Simulation summary

With DFT-r2SCAN, we obtain for monoclinic OsIrSiP<sub>7</sub> [P2<sub>1</sub>] a bulk modulus B of 167 GPa.
Calculations on orthorhombic bismuth antimonate (BiSbO<sub>4</sub>) [Pnna] with DFT-r2SCAN yield a bulk modulus B of 125 GPa.
Calculations on the V<sub>Ni</sub><sup>0</sup> defect in orthorhombic WNiPt [Pnma] with DFT-r2SCAN yield a change in total supercell magnetisation on introducing a vacancy of 0.00 μB.
Calculations on trigonal GeSi<sub>15</sub>C<sub>16</sub> [P3m1] with DFT-HSE06 yield a calculated energy band gap of 3.10 eV.
When Bi3Fe5O12 (garnet, Ia-3d) is measured, the saturation magnetisation is 0.14 T (pulsed laser deposited film). Calculations on bismuth iron garnet (Bi<sub>3</sub>Fe<sub>5</sub>O<sub>12</sub>) with r2SCAN+rVV10 yield a maximum local magnetic moment of 3.80 μB, a magnetisation μ<sub>0M</sub> of 0.24 T and an energy by which FM order is favored over the best competing order of -310 meV per magnetic atom.
With DFT-r2SCAN, we obtain for Ta35WN18 [P1] a total magnetic moment per atom of 0.00 μ_B/atom.
Calculations on cubic Pd<sub>6</sub>Pb<sub>2</sub>B [Fm-3m] with DFT-r2SCAN yield a volume of 16.1 Å^3/atom.
In the lab, GdNiO3 (Pnma) shows a saturation moment per atom of 1.5 μB (powder, in a saturating field, 2 K, magnetization to 14 T). Calculations on perovskite gadolinium nickelate [Pnma] with DFT-r2SCAN (remark: the magnetic order is undecided) yield a maximum local magnetic moment of 6.86 μB, a magnetisation μ<sub>0M</sub> of 1.74 T and an energy by which FM order is favored over the best competing order of 0.0 meV per magnetic atom.
Calculations on HfW2O8 [P213] with DFT-HSE06 yield a formation energy from the elements of -2.53 eV atom⁻¹.
With DFT-r2SCAN, we obtain for double perovskite Ba<sub>2</sub>ScSbO<sub>6</sub> a total magnetic moment per atom of 0.00 μ_B/atom.
With DFT-r2SCAN, we obtain for tetragonal BaZr<sub>2</sub>Al<sub>2</sub>O [P4/mmm] a volume of 22.3 Å^3/atom.
Calculations on tetragonal MgHgZn<sub>2</sub>Te<sub>4</sub> [I-4] with r2SCAN+rVV10 yield a formation energy from the elements of -0.55 eV atom⁻¹.
Calculations on monoclinic Ac₄TeSeS₄ [P2₁/m] with r2SCAN+rVV10 yield a shear modulus G of 32 GPa and an E of 83 GPa.
Calculations on orthorhombic Rb<sub>2</sub>PtS [Cmcm] with DFT-HSE06 yield a calculated smallest direct band-gap energy E<sub>g</sub>,dir of 1.95 eV, a bandgap calculated with spin–orbit coupling (SOC) of 1.69 eV, a mass per unit volume of 5.45 g/cc and an energy above the convex hull of competing phases of 50 meV atom⁻¹.
With HSE06+D3, we obtain for orthorhombic Cd<sub>5</sub>Zn(SH)S<sub>5</sub>Cl [Cmc2<sub>1</sub>] a calculated energy band gap of 2.41 eV.
In experiments on AlP (F-43m), the cohesive energy is 4.26 eV per atom. In experiments on AlP (cubic, F-43m), the density is 2.4 g/cm³ (300 K). Calculations on AlP [P6cc] with DFT-r2SCAN yield a mass per unit volume of 1.90 g/cc and a cohesive energy (E<sub>coh</sub>) of 4.09 eV atom⁻¹.
With DFT-r2SCAN, we obtain for Ta4Ir2N [Fd-3m] a calculated energy band gap of 0.00 eV.
With DFT-r2SCAN, we obtain for tetragonal Ti<sub>2</sub>OsO<sub>6</sub> [P-42<sub>1</sub>m] a bulk modulus B of 248 GPa.
Calculations on Ni9Pt [Cmmm] with DFT-r2SCAN yield a volume of 11.1 Å^3/atom.
With DFT-r2SCAN, we obtain for tetragonal Mg<sub>2</sub>Ti<sub>3</sub>Pd<sub>17</sub>Au<sub>6</sub> [P4/mmm] a bulk modulus B of 169 GPa.
Calculations on PbNiO3 [R3c] with r2SCAN+U, quasi-harmonic to first order yield a r2SCAN+U mean linear CTE at 300 K of 7.7 ppm/°C, an average linear CTE (300–1000 K, r2SCAN+U) of 9.2 ppm/°C, a mode-averaged Gruneisen parameter ⟨γ⟩ at T = 300 K calculated with r²SCAN+U of 1.18 and a thermal pressure coefficient (∂P/∂T)_V at 300 K (r2SCAN+U) of 3.33 MPa/K.
With DFT-r2SCAN, we obtain for the (001) surface of tetragonal ZrPt<sub>8</sub>Si<sub>4</sub> [I4/mmm] (remark: perhaps lowered by a distortion) a specific surface energy of 0.99 J m-2.
Calculations on the (001) surface of GaOF [Pmmn] with band alignment in G0W0 (on r2SCAN's bands) yield a G0W0 ionization potential of 10.05 eV and an electron affinity χ of the lowest-energy surface from G_0W_0 of 3.86 eV.
Calculations on CoAl6 [Cmcm] with DFT-r2SCAN yield a mass per unit volume of 3.57 g/cc, an energy above the convex hull of competing phases of 59 meV atom⁻¹, a cohesive energy (E<sub>coh</sub>) of 3.92 eV atom⁻¹ and an electronic density of states at the Fermi level N(E<sub>F</sub>) of 0.42 per eV per atom.